Calculations on Ta2ReOs in Fm-3m with r²SCAN yield a bulk modulus B of 305 GPa.
Calculations on La2Rh3Ga in R-3m with r²SCAN yield a bulk modulus B of 121 GPa.
Calculations on monoclinic NiFeS4 in No. 14 with r²SCAN yield a bulk modulus B of 116 GPa.
With r²SCAN, we obtain for tetragonal Fe7Ni5 in No. 123 a bulk modulus B of 185 GPa.
Calculations on YFe2Ge2 in I4/mmm with r²SCAN yield a bulk modulus B of 113 GPa.
With r²SCAN, we obtain for Ca3Al2Ge3O12 garnet a bulk modulus B of 155 GPa.
With r²SCAN, we obtain for MnCo4Ga5 in P4/mmm a bulk modulus B of 154 GPa.
With r2SCAN+rVV10, we obtain for monoclinic Rb2TeSe4 in No. 12 a bulk modulus B of 21 GPa.
Calculations on rhombohedral Li2Mg3Si2 in No. 166 with r²SCAN yield a bulk modulus B of 51 GPa.
Calculations on KSi2O3N in P6322 with r²SCAN yield a bulk modulus B of 80 GPa.
Calculations on rhombohedral Mn7F16 in No. 148 with r2SCAN+U yield a bulk modulus B of 70 GPa.
Calculations on tetragonal Mn3Pd7 in No. 139 with r²SCAN yield a bulk modulus B of 157 GPa.
With r²SCAN, we obtain for rhombohedral Zr2V2C3 in No. 166 a bulk modulus B of 215 GPa.
With r²SCAN, we obtain for double perovskite Ca2ScNbO6 a bulk modulus B of 166 GPa.
With r2SCAN+D4, we obtain for C6F8 in P21/c a bulk modulus B of 8 GPa.
Calculations on orthorhombic (SOF3)(PF6) in No. 62 with r2SCAN+rVV10 yield a bulk modulus B of 20 GPa.
Calculations on trigonal Na2Mg(SO4)2 in No. 147 with r²SCAN yield a bulk modulus B of 53 GPa.
With r²SCAN, we obtain for Y4Au2O in I4/mmm a bulk modulus B of 91 GPa.
With r2SCAN+rVV10, we obtain for Ni2ZnGe in Fm-3m a bulk modulus B of 184 GPa.
With PBEsol, we obtain for orthorhombic Hf3RuRh4 in No. 55 a bulk modulus B of 217 GPa.
Calculations on orthorhombic TmCoSi2 in No. 63 with r²SCAN yield a bulk modulus B of 139 GPa.
Experiment gives Y3Ga5O12 (Ia-3d) a bulk modulus of 175 GPa (garnet, single crystal, from measured elastic constants, Brillouin scattering). With r²SCAN, we obtain for cubic Y3Ga5O12 in No. 230 a bulk modulus B of 176 GPa.
Calculations on monoclinic Mg5P8 in No. 12 with r²SCAN yield a bulk modulus B of 67 GPa.
With r²SCAN, we obtain for NaLiZnS2 in P3m1 a bulk modulus B of 45 GPa.
With r²SCAN, we obtain for tetragonal Sc5CS4 in No. 87 a bulk modulus B of 106 GPa.
Calculations on Nd2Pt2O7 in Fd-3m with r²SCAN yield a bulk modulus B of 202 GPa.
Calculations on cubic BaSr3Y2Os2O12 in No. 201 with r²SCAN yield a bulk modulus B of 153 GPa.
With r²SCAN, we obtain for monoclinic Cu2CdSiTeS3 in No. 8 a bulk modulus B of 71 GPa.
Calculations on orthorhombic Rb2Al2O(OH)6 in No. 41 with r²SCAN yield a bulk modulus B of 31 GPa.
With r²SCAN, we obtain for tetragonal Nb5Ga3 in No. 140 a bulk modulus B of 176 GPa.
Calculations on monoclinic CoOF in No. 4 with r2SCAN+U yield a bulk modulus B of 167 GPa.
As measured, MoS2 (P63/mmc) has a bulk modulus of 53.4 GPa (powder, energy-dispersive synchrotron XRD in a diamond anvil cell). With r2SCAN+rVV10, we obtain for 2H-MoS2 in P63/mmc a bulk modulus B of 55 GPa.